DFT results

MoSe2 (P-6m2), at 2 gigapascals
functional: LDA (VWN)
conduction-band effective mass: 0.55 m0
experiment: MoSe2 (1H monolayer, P63/mmc): electron mass = 0.8 m_e (monolayer, temperature dependence of Shubnikov-de Haas oscillation amplitude)

CsTaAs2O8 (C2/m), +0.5% equibiaxial strain in (010)
functional: r2SCAN
conduction-band effective mass: 1.02 m0